When Nb1 Pt3 S3 Se5 (space group P3m1, No. 156) is calculated with DFT (LDA), the density of states N(E) averaged over approximately E_F ± 0.4 eV is 0.316 states/eV per atom. We ran DFT (PBEsol) on Ir1 Rh8 Ru1 V2 (space group C2/m, No. 12) (+2.4% [100]/[010] shear strain) and found that its density of states N(E) averaged over approximately E_F ± 0.4 eV is 0.925 states/eV per atom, its E_strain is 5.462 meV/atom and its tangential stress is 5.492 GPa. We ran DFT (r2SCAN) on FeCoNi6 (space group Cmcm) (+1% biaxial strain in the (010) plane, other dimensions held) and found that its density of states N(E) averaged over approximately E_F ± 0.4 eV is 0.866 states/eV per atom, its spin polarisation in the vicinity of the Fermi level is -68.50 %, its maximum site-projected spin moment is 3.214 Bohr magnetons, its E_strain is 3.120 meV/atom and its ⟨σ_∥⟩ (tension positive) is 4.457 GPa. We ran vdW-DF-C09 on Y6CAs2S3 (space group C2/m) (on the lattice of Y6CP2S3) and found that its density of states N(E) averaged over approximately E_F ± 0.4 eV is 0.255 states/eV per atom. When Mn3 O7 P1 (space group R3m, No. 160) is calculated with DFT (PBEsol), the density of states N(E) averaged over approximately E_F ± 0.4 eV is 0.348 states/eV per atom, the spin polarisation in the vicinity of the Fermi level is 89.95 % and the maximum site-projected spin moment is 3.645 Bohr magnetons. We ran DFT (PBEsol) on Bi1 Fe2 Pd9 (space group I4/mmm, No. 139) (external pressure of 2.5 GPa) (remark: not the ground state) and found that its density of states N(E) averaged over approximately E_F ± 0.4 eV is 0.899 states/eV per atom, its spin polarisation in the vicinity of the Fermi level is -46.31 % and its maximum site-projected spin moment is 3.376 Bohr magnetons. We ran DFT (PBEsol) on Cu4 S3 (space group I41/amd, No. 141) (remark: doubtful: the average over energy may be far from the value at the Fermi level itself, and can even change the other way) and found that its density of states N(E) averaged over approximately E_F ± 0.4 eV is 0.404 states/eV per atom. We ran DFT (r2SCAN) on Al2 Cu3 Zn1 (space group Cmmm, No. 65) and found that its density of states N(E) averaged over approximately E_F ± 0.4 eV is 0.168 states/eV per atom and its total energy with respect to the Imma-ordered phase is -0.150 meV/atom. We ran DFT (r2SCAN) on La2 N1 O1 Pd4 Si4 (space group P4/mmm, No. 123) and found that its density of states N(E) averaged over approximately E_F ± 0.4 eV is 0.409 states/eV per atom. We ran DFT (LDA) on Co2 Ge2 Y1 (space group I4/mmm, No. 139) and found that its density of states N(E) averaged over approximately E_F ± 0.4 eV is 0.713 states/eV per atom. When Te10 Ti4 Zr1 (space group P-3m1, No. 164) is calculated with optB88-vdW, the density of states N(E) averaged over approximately E_F ± 0.4 eV is 0.518 states/eV per atom. We ran WC on Hg1 Pb3 Sn2 Te6 (space group C2/m, No. 12) and found that its density of states N(E) averaged over approximately E_F ± 0.4 eV is 0.278 states/eV per atom. When Co2B (space group I4/mcm) is calculated with DFT (PBEsol), the density of states N(E) averaged over approximately E_F ± 0.4 eV is 1.054 states/eV per atom, the spin polarisation in the vicinity of the Fermi level is -47.88 %, the shear modulus (VRH average) is 115.7 GPa, the Young's modulus (Voigt–Reuss–Hill average) is 305.9 GPa, the elastic constant C11 is 472.8 GPa and the elastic constant C12 is 243.0 GPa. When Ni1 V11 (space group Immm, No. 71) is calculated with hybrid DFT (HSE06), the density of states N(E) averaged over approximately E_F ± 0.4 eV is 0.796 states/eV per atom. When C2 Co5 Ga1 (space group Immm, No. 71) is calculated with hybrid DFT (HSE06), the density of states N(E) averaged over approximately E_F ± 0.4 eV is 0.242 states/eV per atom, the spin polarisation in the vicinity of the Fermi level is -2.13 % and the maximum site-projected spin moment is 1.994 Bohr magnetons. We ran DFT (LDA) on Co2HfZr2S8 (space group C2/m) and found that its density of states N(E) averaged over approximately E_F ± 0.4 eV is 0.485 states/eV per atom. When Cu2 O3 Sr1 (space group Pmmn, No. 59) (-3% strain along [001], no Poisson relaxation) is calculated with MS1, the density of states N(E) averaged over approximately E_F ± 0.4 eV is 0.293 states/eV per atom. We ran DFT (r2SCAN) on Fe1 Ge1 Sc1 (space group I4/mmm, No. 139) (ferromagnetically ordered) (remark: doubtful: it relaxed to a cell whose proportions differ from the given one's by over 8%) and found that its density of states N(E) averaged over approximately E_F ± 0.4 eV is 0.730 states/eV per atom, its spin polarisation in the vicinity of the Fermi level is -26.05 % and its maximum site-projected spin moment is 2.729 Bohr magnetons. Experimentally, Fe1 Ge1 Sc1 (hexagonal Fe2P-type, P-62m) has an ordered moment of 0.53 μB (single crystal, for Fe, 4 K, single-crystal neutron diffraction). When Mn1 Pt14 Sn1 (space group P4/mmm, No. 123) is calculated with DFT (PBEsol), the density of states N(E) averaged over approximately E_F ± 0.4 eV is 1.095 states/eV per atom, the spin polarisation in the vicinity of the Fermi level is 5.63 % and the maximum site-projected spin moment is 3.752 Bohr magnetons. We ran r2SCAN+rVV10 on Al1 Ga2 N2 Sb1 (space group P63mc, No. 186) (remark: doubtful) and found that its density of states N(E) averaged over approximately E_F ± 0.4 eV is 0.180 states/eV per atom. We ran AM05 on BaSr3Cd4Bi4S2 (space group Amm2) (at 6 GPa) (remark: doubtful) and found that its density of states N(E) averaged over approximately E_F ± 0.4 eV is 0.281 states/eV per atom. We ran DFT (r2SCAN) on C1 Si5 (space group P2/m, No. 10) (-1.5% isotropic strain within the (001) plane) and found that its density of states N(E) averaged over approximately E_F ± 0.4 eV is 0.088 states/eV per atom. We ran BEEF-vdW on Y5Ge2O12 (space group C2/m) and found that its density of states N(E) averaged over approximately E_F ± 0.4 eV is 0.694 states/eV per atom. When Rh1 Sn4 (space group P3121, No. 152) (external pressure of 2 GPa) is calculated with HISS, the density of states N(E) averaged over approximately E_F ± 0.4 eV is 0.227 states/eV per atom.